First-principles data

| formula | symmetry | functional | remark | result | experimental value |
|---|---|---|---|---|---|
| cubic Gd2MgTe4 | Fd-3m | DFT (r2SCAN) | - | magnetic moment per atom 0.00 μB per atom | - |
| CsAuCl2 | R-3m | DFT (PBE) | - | magnetic moment per atom 0.00 μB per atom | - |
| monoclinic BCo3O5 | P2/m | PBE+U | - | volume 9.5 A^3/atom | BCo3O5 (Pbam): volume = 9.17 Å³/atom (diffraction) |
| monoclinic Ag2BiSe4Y | C2/m | r2SCAN+rVV10 | - | volume 24.1 A^3/atom | - |
| TlCdVO4 | Cm | DFT (r2SCAN) | - | magnetic moment per atom 0.00 μB per atom | - |
| monoclinic B2Mn3O6 | Cc | hybrid DFT (HSE06) | - | volume 11.2 A^3/atom | B2Mn3O6 (Pnnm): volume = 10.44 Å³/atom (diffraction) |
| rhombohedral CuF6Rh | R-3 | DFT (r2SCAN) | - | maximum local magnetic moment 0.99 μB; magnetization 0.25 T; E(lowest non-FM order) − E(FM) 39 meV per magnetic atom | - |
| γ′-GaNi3 | - | DFT (PBE) | - | magnetic moment per atom 0.20 μB per atom | GaNi3 (Pm-3m): saturation moment per atom = 0.029 μB (doped with 0.1 at.% Fe; printed per Fe atom, magnetization) |
| orthorhombic BiClO2Sr | Cmcm | an optimally tuned hybrid with spin-orbit coupling | - | calculated bandgap energy 4.89 eV | band gap = 3.5 eV (powder) |
| MnPO4 | C2/c | r2SCAN+U+rVV10 | the magnetic order is undecided | maximum local magnetic moment 3.32 μB; magnetization 0.62 T; E(lowest non-FM order) − E(FM) 0.5 meV per magnetic atom | - |
| monoclinic O6Se2Th | C2/m | hybrid DFT (HSE06) | - | calculated smallest valence-to-conduction band separation at the same k-point 6.15 eV | - |
| rhombohedral Cl3GeH4P | R3m | r2SCAN+D4 | - | magnetic moment per atom 0.00 μB per atom | - |